crystal  symmetry  case  lab value  method  result
Os3Ir  P6_3/mmc, #194  -  -  r2SCAN  theoretical density 22.50 g cm⁻³; energy above the convex hull of competing phases 11 meV atom⁻¹; cohesive energy Ec 7.87 eV atom⁻¹; N(EF) 0.62 per eV per atom
RbTaO3  Pm-3m  (100) surface  -  r2SCAN  IP 4.16 eV
CsGaSb4Si2Se12  Cc, #9  -  -  HSE06  theoretical band gap 2.46 eV
TiRhAs  Pnma, #62  -  -  r2SCAN  theoretical density 8.36 g cm⁻³; energy above the convex hull of competing phases 53 meV atom⁻¹; cohesive energy Ec 5.28 eV atom⁻¹; N(EF) 0.14 per eV per atom
rhombohedral perovskite lanthanum aluminate  -  -  refractive index = 2 (at 1240 nm, spectroscopic ellipsometry)  HSE06, of the electrons alone, at long wavelengths  n_max − n_min 0.014; optical refractive index 2.041
Mg2ZnTe3  Cc, #9  (010) facet  -  r²SCAN+rVV10  semilocal electron affinity χ = E_vac − EC 3.32 eV; semilocal ionisation potential IP = E_vac − EV 5.92 eV
ScHfAsP  P4/nmm, #129  -  -  r²SCAN+rVV10  theoretical band gap 0.00 eV
HfNI  R-3m  -  -  r2SCAN  theoretical band gap 1.26 eV